First-principles data

Calculations on MoCoSr$_2$O$_6$ (space group C2/m, #12) with r2SCAN+U yield a mean Bader charge (Sr) of 1.64 e, a mean Bader charge (Co) of 1.45 e, a mean Bader charge (Mo) of 2.88 e and a mean Bader charge (O) of -1.27 e.

With r2SCAN+rVV10, we obtain for InAgRbBr$_6$ (space group C2, #5) an electron effective mass of 8.00 m_e.

With DFT-r2SCAN, we obtain for Pd$_2$BaSi$_2$ (space group C2/m, #12) a mean Bader basin volume (Ba) of 28.4 Å³, a mean Bader basin volume (Pd) of 21.4 Å³ and a mean Bader basin volume (Si) of 20.8 Å³.

With DFT-r2SCAN, we obtain for InCsGe (space group P4/nmm, #129) an absorption of a small sphere in water (400 to 700 nm) of 13 μm²/μm³ and an absorption of a small sphere in water (700 to 1350 nm) of 3.5 μm²/μm³.

Calculations on Ni$_6$Sr$_3$Sb$_4$As$_2$ (space group Immm, #71) with DFT-r2SCAN yield a permittivity at 633 nm (ε1) of -3.5 and a permittivity at 633 nm (ε2) of 12.

Calculations on PtPd$_6$Sc$_2$ (space group Fmmm, #69) with DFT-r2SCAN yield an interband ε2 (3 eV) of 16 and an interband ε2 (5 eV) of 7.8.

Calculations on Hf3Pd12Ga (space group P4/mmm) with DFT-r2SCAN yield a states at the Fermi level of 0.13 per eV per atom.

Calculations on Mo$_7$V$_5$ (space group C2/m, #12) with DFT-r2SCAN yield a bulk modulus of 242 GPa.

With DFT-r2SCAN, we obtain for HgCuNa$_2$F$_6$ (space group P2$_1$/c, #14) an electron density of states mass of 7.2 m_e, an effective density of conduction states at 300 K of 4.8e+20 per cm³, a distance to the next conduction band of its spin of 0.00 eV, a distance to the conduction bottom of the other spin of 0.35 eV, a hole mass of 9.0 m_e and a hole density of states mass of 5.5 m_e.

Calculations on RbFeBP$_2$O$_9$H (space group P2$_1$/c, #14) with r2SCAN+U yield an elastic constant (C11) of 98.1 GPa, an elastic constant (C12) of 21.6 GPa, an elastic constant (C13) of 39.4 GPa, an elastic constant (C22) of 59.6 GPa, an elastic constant (C23) of 33.1 GPa and an elastic constant (C33) of 126 GPa.

Calculations on ScY$_3$La$_4$Te$_8$ (space group R-3m, #166) with r2SCAN+rVV10 yield a resistivity times mean free path along worst axis of 16.2 ×10⁻¹⁶ Ω m².

Calculations on FeMgP$_4$O$_{12}$ (space group C2/c, #15) with r2SCAN+U shifted to the HSE06 gap yield an onset of direct absorption at 1 per μm of 5.91 eV, a calculated onset above band gap of 1.42 eV, an onset of direct absorption at 10 per μm of 7.60 eV, a direct absorption at 589 nm of 0.00 per μm and an efficiency of an ideal solar cell 0.5 μm thick by direct absorption of 0.0 %.

Calculations on UKCs$_2$F$_8$ (space group I-4m2, #119) with r2SCAN+U yield an electrons per atom (filled shells, U 5f) of 2.3, a band centre from the valence band top (filled shells, U 5f) of -2.21 eV, an electrons per atom (filled shells, F 2p) of 5.6 and a band centre from the valence band top (filled shells, F 2p) of -3.25 eV.

With DFT-r2SCAN, we obtain for orthorhombic cadmium sulphate (space group Cmcm, No. 63) a hole mass (along a) of 1.7 m_e, a hole mass (along c) of 1.8 m_e and a hole mass (along b) of 2.5 m_e.

With DFT-r2SCAN, we obtain for Ir$_3$SrGe$_7$ (space group R-3c, #167) a plasma frequency of 2.39 eV, a rms Fermi velocity of 3.47 ×10⁵ m/s, a resistivity times mean free path of 34.0 ×10⁻¹⁶ Ω m², a lowest plasma frequency of 1.93 eV, a highest plasma frequency of 2.59 eV and a resistivity times mean free path along best axis of 28.6 ×10⁻¹⁶ Ω m².

Calculations on HfTb$_2$S$_5$ (space group Pnma, #62) with DFT-r2SCAN (remark: 4f levels left out) yield an energy above hull of 0.0 meV/atom, a density of 6.71 g/cm³ and a formation energy with spin-orbit coupling of -2.179 eV/atom.

With DFT-r2SCAN, we obtain for HoRh2Si2 (space group I4/mmm) a volume of 16.1 Å³/atom. In experiments on it, the volume is 15.94 Å³/atom (diffraction).

With DFT-r2SCAN, we obtain for AlGaCo$_2$ (space group P4/mmm, #123) a Curie Weiss temperature of -206 K.

With DFT-r2SCAN, we obtain for Al$_3$V$_2$Sc$_4$C$_3$ (space group C2/c, #15) an electrons per atom (filled shells, C 2p) of 3.4 and a band centre from the Fermi level (filled shells, C 2p) of -3.07 eV.

Calculations on W$_3$VNb$_4$ (space group Pmmn, #59) with DFT-r2SCAN yield a nearest neighbours (V–W) of 2.72 Å, a nearest neighbours (W–W) of 2.72 Å and a nearest neighbours (Nb–W) of 2.76 Å.

With DFT-r2SCAN, we obtain for Ba$_5$Pt$_2$O$_{11}$ (space group C2/c, #15) an elastic constant (C46) of 2.2 GPa.

With r2SCAN+rVV10, we obtain for PbMo$_2$O$_{11}$Se$_2$ (space group P-1, #2) a volume of 14.6 Å³/atom. Experiment gives PbMo2O11Se2 (P-1) a volume of 14.79 Å³/atom (200 K, diffraction).

Calculations on Ga$_2$Rh$_3$Cr (space group P-3m1, #164) with DFT-r2SCAN yield a mean Bader basin volume (Cr) of 9.8 Å³, a mean Bader basin volume (Rh) of 16.6 Å³ and a mean Bader basin volume (Ga) of 11.1 Å³.

With DFT-r2SCAN, we obtain for CoNiAl2 (space group P4/mmm) a unscreened plasma energy of free electrons of 6.25 eV, a least unscreened plasma energy over polarisations of 6.08 eV, a lowest plasmon of 18.50 eV, a sunlight absorbed by an opaque piece of 44 %, a daylight through a 10 nm film of 39 % and a width of hyperbolic range of 0.00 eV.

With DFT-r2SCAN, we obtain for AlY$_2$B$_2$ (space group Cmmm, #65) an elastic constant (C44) of 118 GPa, an elastic constant (C55) of 117 GPa and an elastic constant (C66) of 115 GPa.

With DFT-r2SCAN, we obtain for AmPaO$_4$ (space group P4/mmm, #123) a magnetic moment of 0.00 μB/atom.

Calculations on double perovskite CuCs$_2$SbCl$_6$ with r2SCAN+rVV10 yield a mean Bader basin volume (Cs) of 35.6 Å³, a mean Bader basin volume (Cu) of 11.7 Å³, a mean Bader basin volume (Sb) of 18.8 Å³ and a mean Bader basin volume (Cl) of 28.8 Å³.

With DFT-r2SCAN, we obtain for monoclinic Pr2AlGe6 (praseodymium aluminum germanide) (space group #12) an electrons per atom (filled shells, Pr 5d) of 2.3, a band centre from the Fermi level (filled shells, Pr 5d) of -2.84 eV, an electrons per atom (filled shells, Al 3p) of 1.9, a band centre from the Fermi level (filled shells, Al 3p) of -4.97 eV, an electrons per atom (filled shells, Ge 4s) of 1.3 and a band centre from the Fermi level (filled shells, Ge 4s) of -8.91 eV.

Calculations on Mn3P4 (space group C2/m) with DFT-r2SCAN yield a plasma frequency of 2.78 eV, a rms Fermi velocity of 3.60 ×10⁵ m/s, a resistivity times mean free path of 24.3 ×10⁻¹⁶ Ω m², a lowest plasma frequency of 2.19 eV, a highest plasma frequency of 3.28 eV and a resistivity times mean free path along best axis of 16.9 ×10⁻¹⁶ Ω m².

Calculations on PdCo$_3$ (space group I4/mmm, #139) with DFT-r2SCAN yield a nearest neighbours (Co–Co) of 2.56 Å and a nearest neighbours (Co–Pd) of 2.56 Å.

With DFT-r2SCAN, we obtain for NbNaS$_6$ (space group Cc, #9) an elastic constant (C46) of -3.3 GPa.

Calculations on Rh$_6$Mg$_5$Ca (space group Immm, #71) with DFT-r2SCAN yield an electrons per atom (filled shells, Rh 4d) of 8.9 and a band centre from the Fermi level (filled shells, Rh 4d) of -1.69 eV.